Measurements on CdS (P63mc) find a Young's modulus of 45 GPa. Measurements on CdS (hexagonal, P63mc) find a shear modulus of 15 GPa (polycrystal, 293 K). With PBEsol, we obtain for CdS (cadmium(II) sulfide) (space group P6_3/mmc, #194) a VRH shear modulus G of 16.26 GPa, a Hill-averaged Young's modulus of 45.78 GPa, an elastic tensor component C11 of 110.5 GPa, an elastic tensor component C12 of 68.39 GPa and an elastic tensor component C13 of 60.07 GPa.

When GeO2 (P3221) is measured, the C11 is 68.1 GPa (single crystal, Brillouin scattering), the C12 is 22 GPa (single crystal, Brillouin scattering) and the C13 is 32 GPa (single crystal, Brillouin scattering). When GeO2 (amorphous, vitreous) is measured, the shear modulus is 18.1 GPa (298 K) and the Young's modulus is 43.3 GPa (298 K). Calculations on alpha-quartz germanium oxide (space group P3_221, #154) with LDA yield a VRH shear modulus G of 19.81 GPa, a Hill-averaged Young's modulus of 52.17 GPa, an elastic tensor component C11 of 61.12 GPa, an elastic tensor component C12 of 34.39 GPa and an elastic tensor component C13 of 31.53 GPa.

Calculations on La2Pd3IrSi4 (space group P4mm, #99) with PET-MAD-S 1.6 (machine-learned potential) yield a VRH shear modulus G of 42.43 GPa, a Hill-averaged Young's modulus of 113.5 GPa, an elastic tensor component C11 of 176.9 GPa, an elastic tensor component C12 of 64.96 GPa, an elastic tensor component C13 of 98.75 GPa and an elastic tensor component C33 of 171.0 GPa.

Measurements on Si (Fd-3m) find a shear modulus of 66.7 GPa (298 K, Voigt-Reuss-Hill average), a Young's modulus of 160 GPa (roughly), a Poisson's ratio of 0.22 (diamond, single crystal), a Vickers hardness of 11.7 GPa (175 g load) and a longitudinal speed of sound of 9101 m/s. Calculations on diamond cubic elemental silicon with modified Tersoff (force field) yield a VRH shear modulus G of 68.91 GPa, a Hill-averaged Young's modulus of 168.3 GPa, an energy relative to the C2/m phase of -111.6 meV atom⁻¹, an isotropic Poisson ratio (VRH) of 0.221, a Vickers hardness predicted by an empirical model of 10.41 GPa and a polycrystalline longitudinal elastic wave velocity v_l of 9.097 km/s.

With EAM (force field), we obtain for FeCo2Pd (space group Pmm2, #25) a VRH shear modulus G of 47.43 GPa, a Hill-averaged Young's modulus of 129.9 GPa, an isotropic Poisson ratio (VRH) of 0.370, a polycrystalline longitudinal elastic wave velocity v_l of 4.914 km/s, an isotropic aggregate V_S of 2.233 km/s and a θ_D from the mean sound velocity of 325.3 K.

With PET-OMat-S (machine-learned potential), we obtain for NbWAl10 (space group P312, #149) a VRH shear modulus G of 90.96 GPa, a Hill-averaged Young's modulus of 213.8 GPa, an elastic tensor component C11 of 211.9 GPa, an elastic tensor component C12 of 45.56 GPa, an elastic tensor component C13 of 60.76 GPa and an elastic tensor component C33 of 232.6 GPa.

With PET-OMat-S (machine-learned potential), we obtain for In2AlP3 (space group P3m1, #156) a VRH shear modulus G of 35.41 GPa, a Hill-averaged Young's modulus of 90.02 GPa, an elastic tensor component C11 of 118.2 GPa, an elastic tensor component C12 of 42.23 GPa, an elastic tensor component C13 of 34.52 GPa and an elastic tensor component C33 of 130.9 GPa.

As measured, Ir (Fm-3m) has a shear modulus of 214 GPa, a Young's modulus of 528 GPa (fcc), a C11 of 580 GPa (single crystal, 300 K), a C12 of 242 GPa (single crystal, 300 K) and a C44 of 268.82 GPa (single crystal, 298 K). Calculations on face-centered cubic iridium with GFN1-xTB (tight binding) yield a VRH shear modulus G of 108.6 GPa, a Hill-averaged Young's modulus of 278.3 GPa, an elastic tensor component C11 of 350.4 GPa, an elastic tensor component C12 of 142.9 GPa and an elastic tensor component C44 of 111.9 GPa.

Calculations on AgCu2In (space group P3m1, #156) with MACE-MPA-0 (machine-learned potential) yield a VRH shear modulus G of 14.58 GPa, a Hill-averaged Young's modulus of 41.10 GPa, an elastic tensor component C11 of 90.41 GPa, an elastic tensor component C12 of 70.21 GPa, an elastic tensor component C13 of 62.70 GPa and an elastic tensor component C33 of 113.4 GPa.

With PET-OMAD-S (machine-learned potential), we obtain for In2Al5As5Sb2 (space group R3m, #160) a VRH shear modulus G of 24.68 GPa and a Hill-averaged Young's modulus of 64.64 GPa.

With MACE-MPA-0 (machine-learned potential), we obtain for CoPt2NiSi4 (space group Pm, #6) a VRH shear modulus G of 77.70 GPa and a Hill-averaged Young's modulus of 204.1 GPa.

With SevenNet-l3i5 (machine-learned potential), we obtain for WMo2C3 (space group P-6m2, #187) a VRH shear modulus G of 164.4 GPa, a Hill-averaged Young's modulus of 431.3 GPa, an elastic tensor component C11 of 563.5 GPa, an elastic tensor component C12 of 295.1 GPa, an elastic tensor component C13 of 222.7 GPa and an elastic tensor component C33 of 856.8 GPa.

With GFN1-xTB (tight binding), we obtain for ordered InP0.25As0.75 (space group Cmm2, #35) a VRH shear modulus G of 15.39 GPa, a Hill-averaged Young's modulus of 42.31 GPa, an isotropic Poisson ratio (VRH) of 0.374, a Vickers hardness predicted by an empirical model of 2.324 GPa, a polycrystalline longitudinal elastic wave velocity v_l of 3.780 km/s and an isotropic aggregate V_S of 1.694 km/s.

With PBE+D3(BJ), we obtain for pyrite-type zinc diselenide (space group Pa-3, #205) a VRH shear modulus G of 31.56 GPa, a Hill-averaged Young's modulus of 81.90 GPa, an elastic tensor component C11 of 97.44 GPa, an elastic tensor component C12 of 52.51 GPa and an elastic tensor component C44 of 39.62 GPa.

With PBEsol, we obtain for HScO2 (space group Pa-3, #205) a VRH shear modulus G of 90.46 GPa, a Hill-averaged Young's modulus of 232.6 GPa, an elastic tensor component C11 of 320.4 GPa, an elastic tensor component C12 of 110.9 GPa and an elastic tensor component C44 of 82.02 GPa.

With PBEsol, we obtain for Ga4PAs3 (space group Amm2) (on the lattice of Al4PAs3) a VRH shear modulus G of 45.10 GPa, a Hill-averaged Young's modulus of 111.3 GPa, an isotropic Poisson ratio (VRH) of 0.234, a polycrystalline longitudinal elastic wave velocity v_l of 5.096 km/s and an isotropic aggregate V_S of 3.005 km/s.

Experimentally, unstrained ZnO (P63mc) has a shear modulus of 45.6 GPa (polycrystal, 298 K, density 5700 kg/m3, read from graph) and a Young's modulus of 122 GPa (single crystal). Calculations on ZnO (zinc monoxide) (space group R-3m, #166) (with the lattice vectors of NiO) with PBE yield a VRH shear modulus G of 88.14 GPa, a Hill-averaged Young's modulus of 237.5 GPa, an elastic tensor component C11 of 375.0 GPa, an elastic tensor component C13 of 204.6 GPa, an elastic tensor component C33 of 365.0 GPa and an elastic tensor component C44 of 92.60 GPa.

With PET-OMat-S (machine-learned potential), we obtain for Hf2ZrC2N (space group P3m1, #156) a VRH shear modulus G of 167.6 GPa, a Hill-averaged Young's modulus of 406.7 GPa, an elastic tensor component C11 of 459.9 GPa, an elastic tensor component C12 of 123.4 GPa, an elastic tensor component C13 of 129.7 GPa and an elastic tensor component C33 of 442.8 GPa.

Calculations on Pd3Li3Al2 (space group Pmm2, #25) with PET-OMat-S (machine-learned potential) yield a VRH shear modulus G of 29.33 GPa and a Hill-averaged Young's modulus of 79.43 GPa.

With PBEsol, we obtain for ordered Zn0.25Hg0.75Se (space group P-43m, #215) a VRH shear modulus G of 16.72 GPa, a Hill-averaged Young's modulus of 45.52 GPa, an elastic tensor component C11 of 66.92 GPa, an elastic tensor component C12 of 48.26 GPa, an elastic tensor component C44 of 24.71 GPa and an isotropic Poisson ratio (VRH) of 0.361.

With MACE-MPA-0 (machine-learned potential), we obtain for PdIr3SiGe3 (space group Pm) a VRH shear modulus G of 67.71 GPa, a Hill-averaged Young's modulus of 178.5 GPa, an isotropic Poisson ratio (VRH) of 0.319, a polycrystalline longitudinal elastic wave velocity v_l of 4.550 km/s, an isotropic aggregate V_S of 2.348 km/s and a θ_D from the mean sound velocity of 312.6 K.

With SevenNet-l3i5 (machine-learned potential), we obtain for Pt9Al2Ge (space group P-3m1) a VRH shear modulus G of 62.03 GPa, a Hill-averaged Young's modulus of 169.7 GPa, an elastic tensor component C11 of 306.8 GPa, an elastic tensor component C12 of 173.0 GPa, an elastic tensor component C13 of 165.8 GPa and an elastic tensor component C33 of 304.3 GPa.

Calculations on WCr2B3 (space group C2/m, #12) with SevenNet-0 (machine-learned potential) yield a VRH shear modulus G of 87.88 GPa, a Hill-averaged Young's modulus of 241.3 GPa and an energy relative to the Amm2 ordering of 7.970 meV atom⁻¹.

With MACE-MPA-0+D3(BJ) (machine-learned potential), we obtain for Mg4TiSnO8 (space group P2/m) a VRH shear modulus G of 90.19 GPa, a Hill-averaged Young's modulus of 225.2 GPa, an isotropic Poisson ratio (VRH) of 0.249, a polycrystalline longitudinal elastic wave velocity v_l of 7.920 km/s, an isotropic aggregate V_S of 4.580 km/s and a θ_D from the mean sound velocity of 684.6 K.

Calculations on CuPt-ordered GaP0.5As0.5 (space group R3m, #160) with GFN1-xTB (tight binding) yield a VRH shear modulus G of 34.34 GPa, a Hill-averaged Young's modulus of 87.17 GPa, an elastic tensor component C11 of 115.0 GPa, an elastic tensor component C12 of 41.28 GPa, an elastic tensor component C13 of 33.22 GPa and an elastic tensor component C33 of 121.1 GPa.

With LDA, we obtain for Ca2Ge (dicalcium germanide) (space group Fm-3m, #225) a VRH shear modulus G of 25.77 GPa, a Hill-averaged Young's modulus of 63.57 GPa, an elastic tensor component C11 of 87.54 GPa, an elastic tensor component C12 of 15.88 GPa and an elastic tensor component C44 of 20.61 GPa.

With GFN1-xTB (tight binding), we obtain for Si3Ge2Sn (space group Imm2, #44) a VRH shear modulus G of 31.64 GPa, a Hill-averaged Young's modulus of 83.19 GPa, an isotropic Poisson ratio (VRH) of 0.315, a Vickers hardness predicted by an empirical model of 4.778 GPa, a polycrystalline longitudinal elastic wave velocity v_l of 5.429 km/s and an isotropic aggregate V_S of 2.824 km/s.

With PBE, we obtain for ordered ZnS0.5Se0.5 (space group P3m1, #156) a VRH shear modulus G of 29.27 GPa, a Hill-averaged Young's modulus of 75.96 GPa, an elastic tensor component C11 of 104.1 GPa, an elastic tensor component C12 of 46.32 GPa and an elastic tensor component C13 of 34.69 GPa.

Calculations on BaPbZr2O6 (space group Pmm2) with SevenNet-0 (machine-learned potential) yield a VRH shear modulus G of 62.41 GPa and a Hill-averaged Young's modulus of 161.0 GPa.

Calculations on cubic argentous oxide with PBE yield a VRH shear modulus G of 1.58 GPa, a Hill-averaged Young's modulus of 4.69 GPa, an elastic tensor component C11 of 71.15 GPa, an elastic tensor component C12 of 67.88 GPa, an elastic tensor component C44 of 1.54 GPa and an isotropic Poisson ratio (VRH) of 0.489.

With MACE-MPA-0 (machine-learned potential), we obtain for AgZn (space group P-6m2, #187) a VRH shear modulus G of 29.54 GPa, a Hill-averaged Young's modulus of 78.96 GPa, a ΔE relative to the CsCl-type structure of 0.77 meV atom⁻¹, an isotropic Poisson ratio (VRH) of 0.336, a polycrystalline longitudinal elastic wave velocity v_l of 3.704 km/s and an isotropic aggregate V_S of 1.839 km/s.

With MACE-MPA-0 (machine-learned potential), we obtain for W6PtAl (space group Pm-3, #200) a VRH shear modulus G of 121.8 GPa, a Hill-averaged Young's modulus of 324.8 GPa, an elastic tensor component C11 of 550.0 GPa, an elastic tensor component C12 of 213.3 GPa and an elastic tensor component C44 of 97.83 GPa.